First-principles data

monoclinic AlScLa2O6 (C2/m, no. 12) by r2SCAN+rVV10 => reciprocal of the direction-averaged inverse hole effective mass 1.476 m0
trigonal In4NAs3 (P3m1, no. 156), on the lattice of In4NP3 by PET-OMat-S (machine-learned potential) => elastic constant C44 15.54 GPa, polycrystalline Poisson's ratio ν (Hill average) 0.392, polycrystalline longitudinal sound velocity 4.246 km/s, S-wave velocity of the polycrystalline material 1.792 km/s, Debye temperature derived from elastic moduli 209.9 K
monoclinic PbGe2Br6 (C2/m, no. 12) by HSE (remark: doubtful: it includes the strain energy of another functional's geometry) => heat of formation -0.74 eV per atom
PdNi2AsTe (P21/m) by SG4 => mean atomic volume 16.1 Å³ per atom
tetragonal InNiZrLi (P4/nmm, no. 129) by MACE-MPA-0 (machine-learned potential) (remark: without LO-TO splitting) => highest-frequency Γ mode without LO–TO splitting 363 cm-1
Cr2NiAu (P4/mmm), +1.2% uniaxial strain along [110] by PBEsol+SOC => magnetic moment per atom 0.00 μB/atom
rhombohedral Ba2N (R-3m, no. 166) by rev-vdW-DF2 => calculated E_gap 0.00 eV; vs expt.: band gap = 0 eV (metallic, no gap)
cubic Ag5Sr (F-43m, no. 216) by DFT-LDA => calculated E_gap 0.00 eV
Ti4CuAl (P4/mmm), -0.75% biaxial strain in the (110) plane by EAM (force field) => E(ε) − E(0) 0.782 meV atom⁻¹, average in-plane stress (tensile positive) -1.035 GPa
orthorhombic Zn3Ti5 (Cmmm, no. 65), on the lattice of Ti5Al3 by HISS+SOC => density of states within about 0.2 eV of the Fermi energy 0.554 states/eV per atom
monoclinic Sn5GeC4 (Cm, no. 8) by r²SCAN => crystallographic density D_x 6.615 g cm⁻³, ⟨d_NN⟩ 2.195 Å, unit-cell parameter a 12.33 Å, unit-cell parameter b 3.616 Å, lattice parameter c 9.261 Å, β angle of the conventional unit cell 119.7 degrees
ZrAlFe2Ir2Ga2 (P-4m2) by GGA-PBEsol => density of states within about 0.2 eV of the Fermi energy 0.460 states/eV per atom
triclinic Hg4Cd2Se3S3 (P1, no. 1), -1% biaxial strain in the (010) plane by r²SCAN => maximum first-shell bond length around selenium 2.682 Å, (010) out-of-plane strain 1.093 %
CaGa2Se2Te2 (Cccm) by r²SCAN => ε_s 14.6
tetragonal CaRb2Br4 (I4/mmm, no. 139) by r²SCAN => heat of formation -2.24 eV per atom
tetragonal PtMoHf2 (P4/mmm, no. 123) by PET-OMAD-S (machine-learned potential) => lowest optical phonon frequency at Γ (imaginary shown as negative) 85.63 cm-1
Mn2CoGe (P4/mmm), +1.5% biaxial strain in the (001) plane by HSE (remark: doubtful: it relaxed to a cell whose proportions differ from the given one's by over 8%) => mean atomic volume 15.2 Å³ per atom
monoclinic In3ScSe4Te2 (Cm, no. 8) by B3LYP => calculated lowest direct bandgap 0.833 eV
tetragonal NpAsTe (P4/nmm, no. 129), +1% uniaxial strain along [001] by GGA-PBEsol => density of states within about 0.2 eV of the Fermi energy 2.598 states/eV per atom, electron spin polarization in an energy window around E_F 92.51 %, maximum atom-resolved spin moment 3.412 μ_B, E(ε) − E(0) 0.384 meV atom⁻¹, σ_uniaxial (tensile > 0) 0.689 GPa
cubic SnCoIrMn (F-43m, no. 216) by MVS => calculated E_gap 0.00 eV
orthorhombic RuC (Immm, no. 71) by DFT-LDA => density of states within about 0.2 eV of the Fermi energy 0.503 states/eV per atom, avg. Fermi velocity v_F 4.298 10⁵ m/s
tetragonal Sn3AuSr (I4mm, no. 107) by HSE => density of states within about 0.2 eV of the Fermi energy 0.249 states/eV per atom
tetragonal Al8Ga4PtCoLa2 (I4/mmm, no. 139) by vdW-DF3-opt1 => mean atomic volume 18.3 Å³ per atom
rhombohedral TlGdSe2 (R-3m, no. 166) by GGA-PBEsol => magnetic moment per atom 1.75 μB/atom
Hf2VAl (P4/mmm), on the lattice of Hf2VIn by GGA-PBEsol => calculated E_gap 0.00 eV
orthorhombic Co3Mo2Si4 (Imm2, no. 44) by GGA-PBEsol => heat of formation -0.42 eV per atom
Sr2PtPd3Ga4 (P-4m2) by r²SCAN => density of states within about 0.2 eV of the Fermi energy 0.553 states/eV per atom
rhombohedral Pb3MgS3Se (R3m, no. 160), +3% biaxial strain in the (0001) plane by GGA-PBEsol => energy at which optical absorption first reaches 10 per micrometre 1.831 eV, reflectivity at 589 nm 47.12 %, index of refraction n for 589 nm light 5.257, extinction coefficient k at 589 nm 0.783, index of refraction n for 193 nm light 1.260, extinction coefficient k at 193 nm 1.605
FeSeO (P21/c) by PET-OMat-S (machine-learned potential) => bulk modulus B_0 69 GPa
orthorhombic Ni3Se2 (Cmcm, no. 63) by PET-OMat-S (machine-learned potential) => heat of formation -0.16 eV per atom; vs expt.: Ni3Se2 (R32): formation enthalpy = -179.5 kJ/mol (298.15 K, direct reaction calorimetry)
tetragonal Cu2BaO2 (I41/amd, no. 141), +1% uniaxial strain along [100] by GGA-PBEsol => electron effective mass m* 0.34 m0
SrMg2Li6 (Immm) by r²SCAN => heat of formation 0.06 eV per atom